## SrRhPtSn$_2$ in P4/nmm
r²SCAN results
interband ε2 (3 eV): 6.0
interband ε2 (5 eV): 6.4

## Ca$_2$Co$_5$C$_4$ in Fmmm
r²SCAN results
magnetisation: 0.073 T
spin polarisation at Fermi level: 10 %

## Sr$_2$ZnGa$_2$ in C2/m
r²SCAN results
energy of formation: -0.42 eV per atom

## Bi$_2$CoAlO$_6$ in R3
r²SCAN+U results
distance to the next valence band: 0.20 eV

## Cu(SO$_4$)$_2$ in C2/m
r²SCAN+rVV10 results
mean spins with what they induce (Cu): 1 μB

## Ir$_5$PdAl$_6$ in Cmmm
r²SCAN results
elastic constant (C11): 392 GPa
elastic constant (C12): 129 GPa
elastic constant (C13): 177 GPa
elastic constant (C22): 390 GPa
elastic constant (C23): 178 GPa
elastic constant (C33): 370 GPa

## Ba$_2$CaO$_2$Cl$_2$ in I4/mmm
r²SCAN results
quadrupole coupling size (Ca): 9.81 MHz
highest NQR line (Ca): 2.10 MHz
field gradient Vzz (O): -4.10 ×10²¹ V/m²
field gradient's asymmetry (O): 0.24
quadrupole coupling size (O): 2.54 MHz
highest NQR line (O): 0.753 MHz

## CsCa$_2$Br$_5$ in Immm
r²SCAN+rVV10 results
electron mass (along a): 0.49 m_e
electron mass (along c): 0.91 m_e
electron mass (along b): 1.0 m_e

## LaCeGeSi in Amm2
r²SCAN results
states at the Fermi level: 0.63 per eV per atom

## HfRu2Zn in P4/mmm
r²SCAN results
volume: 15.1 Å³ per atom

## AgCuMgF6 in #163
r²SCAN results
energy of formation: -2.31 eV per atom

## CaMgZnGa in F-43m
r²SCAN results
nearest neighbours (Ca–Ga): 2.99 Å
nearest neighbours (Ca–Zn): 2.99 Å
nearest neighbours (Mg–Zn): 2.99 Å

## FePd$_5$ in P-62m
r²SCAN results
log moment slope with log volume: 0.09
hydrostatic bulk modulus: 184 GPa

## Mg3GaAs3 in Pnma
r²SCAN results
electron mass (along b): 0.15 m_e
electron mass (along c): 0.55 m_e
electron mass (along a): 0.64 m_e

## La$_4$Bi$_2$AsP in P2/m
r²SCAN+rVV10 results
mean Bader charge (La): 1.62 e
mean Bader charge (Bi): -1.49 e
mean Bader charge (As): -1.71 e
mean Bader charge (P): -1.77 e

## SrCaMgAsP in Cmc2$_1$
r²SCAN+rVV10 results
electron mass (along a): 0.18 m_e
electron mass (along c): 0.74 m_e
electron mass (along b): 0.90 m_e

## Sr$_5$Au$_5$Zn$_2$ in C2/m
r²SCAN results
states at the Fermi level: 0.49 per eV per atom

## HgS in Pmmn
HSE results
calculated band gap: 0.90 eV
lab value: HgS (trigonal): band gap = 2.0 eV (approximate value)

## CoPt2Ge4 in C2/m
r²SCAN results
shear modulus: 73.1 GPa
Young's modulus: 186 GPa
Poisson ratio: 0.27
density: 11 g/cm³
hydrostatic bulk modulus: 132 GPa
universal anisotropy index: 1.1

## LaAu3Si in I4mm
r²SCAN results
electrons per atom (filled shells, La 5d): 2.1
band centre from the Fermi level (filled shells, La 5d): -2.83 eV
electrons per atom (filled shells, La 4f): 0.2
band centre from the Fermi level (filled shells, La 4f): -2.36 eV
electrons per atom (filled shells, Au 5d): 9.6
band centre from the Fermi level (filled shells, Au 5d): -5.01 eV

## gamma-Au$_5$Zn$_8$ in I-43m
r²SCAN results
interband ε2 (3 eV): 14
interband ε2 (5 eV): 3.4

## Mn$_3$Pt in I4/mmm
r²SCAN results
volume: 14.6 Å³ per atom
lab value: Mn3Pt (Pm-3m): volume = 14.08 Å³/atom (diffraction)

## Ir4Pt in Immm
r²SCAN results
states at the Fermi level: 0.98 per eV per atom

## Ag$_2$AsO$_4$ in Fddd
r²SCAN results
nearest neighbours (As–O): 1.70 Å
nearest neighbours (Ag–O): 2.20 Å